Calculated properties

Within MACE-MPA-0 (machine-learned potential), Hg$_2$MnSn$_2$ (space group Fmmm, no. 69) is found to have a shear modulus (Hill average) of 28.27 GPa and a Young's modulus (Hill average) of 69.74 GPa.

Within DFT (PBEsol), sinoite (N$_2$OSi$_2$) (at 20 GPa) is found to have a lattice constant a of 8.480 Å, a lattice constant b of 5.056 Å, a lattice constant c of 4.633 Å, a density of 3.350 g/cm³, a mean distance to the nearest neighbour of 1.650 Å and a shortest distance from O to its first shell of neighbours of 1.619 Å. Measurements on N2OSi2 (Cmc21) find a = 8.872, b = 5.492, c = 4.849 Å (diffraction, on the paper's own axes). Measurements on N2OSi2 (Cmc21) at ambient pressure find a density of 2.8 g/cm³ (theoretical (fully dense) density).

LaSr (space group Cmmm, no. 65) was studied in AM05, where its density of states within about 0.2 eV of the Fermi level equals 1.595 states/eV per atom and its mean Fermi velocity equals 2.490 10⁵ m/s.

Within PET-OMat-S (machine-learned potential), alpha-PbO2-type SnO2 (space group Pbcn) is found to have a bulk modulus of 167 GPa. Experimentally, it has a bulk modulus of 208 GPa (powder, X-ray diffraction in a diamond anvil cell).

BaO$_6$SrZr$_2$ (space group Cmmm, no. 65) was studied in DFT (PBE), where its density equals 5.685 g/cm³, its mean distance to the nearest neighbour equals 2.238 Å, its lattice constant a equals 8.322 Å, its lattice constant b equals 8.376 Å, its lattice constant c equals 4.219 Å and its shortest distance from Zr to another atom equals 2.100 Å.

An atomically thin sheet of PtSSe was studied in GLLB-SC, where its calculated smallest direct gap equals 2.401 eV.

NiO$_3$Ti (space group R3c, no. 161) (-1% biaxial strain in the (0001) plane) was studied in PET-OMat-S (machine-learned potential), where its energy relative to the unstrained cell equals 2.099 meV/atom and its mean in-plane stress, positive in tension equals -3.321 GPa.

Within DFT (PBE), ordered GaP$_{0.25}$Sb$_{0.75}$ (space group Amm2, no. 38) is found to have a volume of 28 Å³/atom.

Within DFT (PBE), an atomically thin sheet of GeSSe (+1.5% biaxial strain in its plane) (remark: doubtful) is found to have an ionization energy of 6.2 eV.

Within SevenNet-0 (machine-learned potential), Mo$_2$Se$_8$SnTi (space group C2/m, no. 12) (remark: without LO-TO splitting) is found to have a highest zone-center phonon frequency of 236 cm-1.

ilmenite-type CdO$_3$Sn was studied in PBE+D3, where its calculated band gap equals 1.2 eV. As measured, it has a band gap of 3.07 eV (ilmenite).

AlInMgO$_4$ (space group Imma, no. 74) (+1% uniaxial strain along [001]) was studied in HSE06@PBE, where its calculated band gap equals 4.3 eV.

NbPS$_6$Sr (space group P312, no. 149) was studied in RPBE (remark: doubtful), where its density of states within about 0.2 eV of the Fermi level equals 0.108 states/eV per atom.

GaN$_3$Sc$_2$ (space group P-3m1, no. 164) (-2.25% biaxial strain in the (0001) plane) was studied in MACE-MPA-0 (machine-learned potential) (remark: without LO-TO splitting), where its highest zone-center phonon frequency equals 652 cm-1.

SnSiO4 (space group Cmmm) (-0.5% biaxial strain in the (001) plane) was studied in DFT (LDA), where its energy relative to the unstrained cell equals 0.675 meV/atom and its mean in-plane stress, positive in tension equals -2.272 GPa.

Within SevenNet-l3i5 (machine-learned potential), GeHgMgO$_6$Sn (space group R3, no. 146) is found to have a formation energy of -1.5 eV/atom.

Within DFT (PBEsol), rock-salt YSe (space group Fm-3m) (at 0.5 GPa) is found to have a volume of 23 Å³/atom. As measured, YSe (Fm-3m) at ambient pressure has a volume of 23.76 Å³/atom (diffraction).

Within DFT (PBEsol), Sn3PtS8 (space group R-3m) (+0.8% biaxial strain in the (0001) plane) is found to have a lowest optical phonon at the zone centre (negative if imaginary) of 65.24 cm⁻¹.

cubic perovskite I$_3$RbSn was studied in DFT (r2SCAN), where its calculated smallest direct gap equals 0.468 eV.

Within r2SCAN+SOC, O$_5$SnW (space group Pmc2$_1$, no. 26) (-1% uniaxial strain along [001]) is found to have an energy relative to the unstrained cell of 0.200 meV/atom and a uniaxial stress, positive in tension of -0.377 GPa.

zinc-blende AlP (+1.6% biaxial strain in the (110) plane) was studied in GFN1-xTB (tight binding), where its volume equals 22 Å³/atom.

Within PBE0@PBE, GeMgN$_2$ (space group P3m1, no. 156) is found to have a calculated smallest direct gap of 2.154 eV. Experimentally, GeMgN2 (Pna21) has a band gap of 4.28 eV (film, optical transmittance).

Within PET-MAD-S 1.6 (machine-learned potential), GaN is found to have a volume of 11 Å³/atom. Measurements on it find a volume of 11.52 Å³/atom (diffraction).

Within DFT (PBE), HfN$_3$NbZr (space group Imm2, no. 44) (on the lattice of ZrTiNbN3) is found to have a density of states within about 0.2 eV of the Fermi level of 0.306 states/eV per atom.